PET-OMAD-S (machine-learned potential) run on CsCl-type SrTe (Pm-3m) finished: average volume per atom = 32.4 Å³/atom
r²SCAN0 run on ZrS2 (R-3m) finished: theoretical bandgap energy = 2.48 eV [measured: ZrS2 (1T octahedral layered, P-3m1): band gap = 1.68 eV]